compound; symmetry; case; measured; method; result
cubic In4PN3; P-43m, cubic; -; -; r²SCAN; lattice parameter a 5.229 Å
orthorhombic Al4PAs3; Pmm2, orthorhombic; lead incorporated on the aluminum sublattice (Pb_Al) (next to 4 As), x_Pb = 12.5%; -; r²SCAN; "lattice parameter a 4.025 Å; unit cell dimension b 8.111 Å; unit cell dimension c 5.715 Å; ⟨d⟩ from the doped site to its 4 NNs 2.758 Å; lattice volume change on a per-atom basis 4.888 %"
TaNbW2S8; -; iodine incorporated on the sulfur sublattice (I_S) (next to 1 Nb, 1 Ta and 1 W) in a sheet, 1 out of 24; -; GGA-PBE; "lattice parameter a 6.571 Å; unit cell dimension b 11.41 Å; height difference Δz between the highest and lowest atoms 3.692 Å; ⟨d⟩ from the doped site to its 3 NNs 2.840 Å; relative variation of the area per atom 0.634 %"
tetragonal AgCuIn4; I422, tetragonal; platinum incorporated on the silver sublattice (Pt_Ag), 1 out of 4; -; GGA-PBEsol; "lattice parameter a 6.709 Å; unit cell dimension c 5.392 Å; ⟨d⟩ from the doped site to its 10 NNs 2.795 Å; lattice volume change on a per-atom basis -1.222 %"
tetragonal ZnF2; -; -; a = 4.703, c = 3.134 Å (296 K), density = 4.9 g/cm³ (tetragonal); GGA-PBEsol; "lattice parameter a 4.718 Å; unit cell dimension c 3.129 Å; density ρ 4.928 g/cc; average nearest-neighbor distance ⟨d_NN⟩ 2.027 Å; shortest interatomic distance 2.027 Å"
trigonal GeSi5C6; P3m1, trigonal; phosphorus incorporated on the carbon sublattice (P_C) (site 6 of 6), 1 out of 24; -; GGA-PBE; "lattice parameter a 3.146 Å; unit cell dimension c 15.45 Å; ⟨d⟩ from the doped site to its 4 NNs 2.199 Å; lattice volume change on a per-atom basis 2.472 %"
Ga3P2As; P3m1; S substituting for P (site 2 of 2), 1 in 8; -; GGA-PBEsol; "lattice parameter a 3.923 Å; unit cell dimension c 9.533 Å; ⟨d⟩ from the doped site to its 4 NNs 2.462 Å; lattice volume change on a per-atom basis 1.292 %"
rhombohedral MnS; R-3m, rhombohedral; cadmium incorporated on the manganese sublattice (Cd_Mn), 1 out of 14; -; GGA-PBE; "lattice parameter a 3.664 Å; unit cell dimension c 8.891 Å; ⟨d⟩ from the doped site to its 6 NNs 2.673 Å; lattice volume change on a per-atom basis 1.829 %"
hexagonal SiC; P-6m2, hexagonal; aluminum incorporated on the silicon sublattice (Al_Si) (site 1 of 2), 1 out of 18; -; rev-vdW-DF2; "lattice parameter a 3.112 Å; unit cell dimension c 6.516 Å; ⟨d⟩ from the doped site to its 3 NNs 1.881 Å; lattice volume change on a per-atom basis -0.937 %"
rhombohedral CsKPtCl3Br3; R3m, rhombohedral; -; -; GGA-PBE; "lattice parameter a 7.484 Å; unit cell dimension c 18.52 Å; density ρ 3.954 g/cc; average nearest-neighbor distance ⟨d_NN⟩ 2.684 Å; shortest interatomic distance 2.367 Å"
trigonal Hf2ZrCN2; P3m1, trigonal; titanium incorporated on the hafnium sublattice (Ti_Hf) (next to 3 C and 3 N), 1 out of 8; -; r²SCAN; "lattice parameter a 3.235 Å; unit cell dimension c 7.914 Å; ⟨d⟩ from the doped site to its 6 NNs 2.272 Å; lattice volume change on a per-atom basis -1.233 %"
monoclinic InGaAlN3; Cm, monoclinic; germanium incorporated on the indium sublattice (Ge_In) (site 1 of 2), 1 out of 6; -; GGA-PBE; "lattice parameter a 12.15 Å; unit cell dimension b 3.280 Å; unit cell dimension c 7.837 Å; ⟨d⟩ from the doped site to its 4 NNs 1.925 Å; lattice volume change on a per-atom basis -0.986 %"